DFT results

We ran MACE-MPA-0 (machine-learned potential) on La6As2SbP3 in C2/m and found that its polycrystalline shear modulus in the Voigt-Reuss-Hill approximation is 41.54 GPa, its polycrystalline Young's modulus (Hill) is 102.1 GPa, its highest Γ-point phonon frequency of the simulation cell is 228.9 cm^-1, its Poisson's ratio (Voigt–Reuss–Hill average) is 0.229, its v$_L$ (polycrystal) is 4.589 km/s and its v$_t$ (polycrystal) is 2.721 km/s. When hexagonal Ga1 Nb1 Pd1 in P$\bar{6}$m2 is calculated with PET-OMat-S (machine-learned potential), the polycrystalline shear modulus in the Voigt-Reuss-Hill approximation is 71.44 GPa, the polycrystalline Young's modulus (Hill) is 187.1 GPa, the elastic stiffness constant C$_{11}$ is 273.2 GPa, the elastic stiffness constant C$_{12}$ is 133.2 GPa, the elastic stiffness constant C$_{13}$ is 108.0 GPa and the elastic stiffness constant C$_{33}$ is 237.2 GPa. We ran PET-OMat-S (machine-learned potential) on trigonal Hf1 Mo1 N2 in P312 and found that its polycrystalline shear modulus in the Voigt-Reuss-Hill approximation is 150.0 GPa, its polycrystalline Young's modulus (Hill) is 383.0 GPa, its elastic stiffness constant C$_{11}$ is 417.2 GPa, its elastic stiffness constant C$_{12}$ is 179.5 GPa, its elastic stiffness constant C$_{13}$ is 202.5 GPa and its elastic stiffness constant C$_{33}$ is 626.8 GPa. We ran SevenNet-0 (machine-learned potential) on BaMgTiSe4 in P4/nbm and found that its polycrystalline shear modulus in the Voigt-Reuss-Hill approximation is 8.95 GPa, its polycrystalline Young's modulus (Hill) is 23.38 GPa, its elastic stiffness constant C$_{11}$ is 31.74 GPa, its elastic stiffness constant C$_{12}$ is 12.12 GPa, its elastic stiffness constant C$_{13}$ is 11.14 GPa and its elastic stiffness constant C$_{33}$ is 51.74 GPa. When CuGeAsSe in R3m is calculated with SevenNet-l3i5 (machine-learned potential), the polycrystalline shear modulus in the Voigt-Reuss-Hill approximation is 18.15 GPa, the polycrystalline Young's modulus (Hill) is 49.03 GPa, the elastic stiffness constant C$_{11}$ is 79.35 GPa, the elastic stiffness constant C$_{12}$ is 45.21 GPa, the elastic stiffness constant C$_{13}$ is 37.99 GPa and the elastic stiffness constant C$_{33}$ is 92.46 GPa. When monoclinic rhodium diarsenide in P2$_1$/c is calculated with PET-OMAD-S (machine-learned potential), the polycrystalline shear modulus in the Voigt-Reuss-Hill approximation is 74.73 GPa, the polycrystalline Young's modulus (Hill) is 189.4 GPa, the Poisson's ratio (Voigt–Reuss–Hill average) is 0.267, the v$_L$ (polycrystal) is 5.378 km/s, the v$_t$ (polycrystal) is 3.031 km/s and the Debye temperature from elastic constants is 388.9 K. When CrSi2 in P4/mmm is calculated with PET-OMat-S (machine-learned potential) (remark: not the ground state), the polycrystalline shear modulus in the Voigt-Reuss-Hill approximation is 53.75 GPa, the polycrystalline Young's modulus (Hill) is 143.1 GPa, the elastic stiffness constant C$_{11}$ is 147.0 GPa, the elastic stiffness constant C$_{12}$ is 129.5 GPa, the elastic stiffness constant C$_{13}$ is 111.1 GPa and the elastic stiffness constant C$_{33}$ is 335.9 GPa. As measured, CrSi2 (P6222) has a shear modulus of 147 GPa and a Young's modulus of 354.6 GPa (single crystal). When Cs2K2BeAs2 in R-3m is calculated with PET-MAD-S 1.6 (machine-learned potential), the polycrystalline shear modulus in the Voigt-Reuss-Hill approximation is 5.31 GPa, the polycrystalline Young's modulus (Hill) is 14.32 GPa, the elastic stiffness constant C$_{11}$ is 27.78 GPa, the elastic stiffness constant C$_{12}$ is 10.72 GPa, the elastic stiffness constant C$_{13}$ is 8.66 GPa and the elastic stiffness constant C$_{33}$ is 30.95 GPa.